{"formula": "AlInCu2O4 (11-20)", "sg": "P-3m1, no. 164", "case": "slab thickness = 7.7 Å", "xc": "DFT-HSE06", "calculated smallest direct gap [eV]": 1.553}
{"formula": "GaInPAs", "sg": "R3m, no. 160", "xc": "HSE06@PBE", "calculated smallest direct gap [eV]": 0.737}
{"formula": "Sb3GaSeS3Te2", "sg": "Cm", "xc": "r2SCAN+D3(BJ)", "calculated smallest direct gap [eV]": 0.641}
{"formula": "SnPb2Se3", "sg": "P-3m1, no. 164", "expt.": "SnPb2Se3 (alloy, Fm-3m): band gap 0.1 eV (film, doped, 2 K, infrared Landau-level magneto-spectroscopy)", "xc": "vdW-DF-cx", "remark": "doubtful: the gap is so narrow that the bands may be crossed or inverted", "calculated smallest direct gap [eV]": 0.017}
{"formula": "BiSbS3", "sg": "Cm, no. 8", "case": "sheet, thickness of 3 layers", "xc": "HSE06@PBE", "calculated smallest direct gap [eV]": 1.250}
{"formula": "Hf4S5Se3", "sg": "Cm", "case": "sheet, 1 layer", "xc": "rev-vdW-DF2", "calculated smallest direct gap [eV]": 0.840}
{"formula": "GeSb2Se2Te2", "sg": "R3m, no. 160", "case": "sheet, thickness of 2 layers", "xc": "DFT-HSE06", "calculated smallest direct gap [eV]": 0.338}
{"formula": "GaAlBAs3", "sg": "P3m1", "case": "(11-20) surface, 3.8 Å film", "xc": "HSE06@PBE", "calculated smallest direct gap [eV]": 2.364}
{"formula": "tantalum carbide (110)", "sg": "F-43m, no. 216", "case": "slab thickness = 6.8 Å", "xc": "rev-vdW-DF2", "calculated smallest direct gap [eV]": 0.238}
{"formula": "AlBN2", "case": "(11-20) film, slab thickness ca. 8 Å, Miller indices {110} in the underlying cubic lattice, Sc substitution at the outermost Al positions", "xc": "PBEsol0", "calculated smallest direct gap [eV]": 3.300}
{"formula": "AgLaO2 (11-20)", "sg": "R-3m, no. 166", "case": "slab thickness = 5.7 Å", "xc": "HSE06@PBE", "calculated smallest direct gap [eV]": 3.611}
{"formula": "magnesium metagermanate ilmenite (0001)", "case": "slab thickness = 4.6 Å", "expt.": "bulk MgGeO3 (Pbca): optical gap 5.68 eV (polycrystal, 295 K, diffuse reflectance)", "xc": "DFT-PBEsol", "calculated smallest direct gap [eV]": 3.440}
{"formula": "InCuNa2P2 (001)", "sg": "P-4m2, no. 115", "case": "slab thickness = 21.3 Å", "xc": "DFT-HSE06", "calculated smallest direct gap [eV]": 0.798}
{"formula": "PbSe", "case": "(110) film, about 9 Å thick, with Sn for the outermost Pb", "xc": "HSE06@PBE", "calculated smallest direct gap [eV]": 1.412}
{"formula": "HgCd2SeTe2 (010)", "sg": "Imm2, no. 44", "case": "slab thickness = 9.2 Å", "xc": "DFT-PBE", "calculated smallest direct gap [eV]": 0.954}
{"formula": "TiZrHfSe6", "sg": "P312, no. 149", "case": "sheet, 1L", "xc": "vdW-DF-cx", "remark": "doubtful: the gap is so narrow that the bands may be crossed or inverted", "calculated smallest direct gap [eV]": 0.604}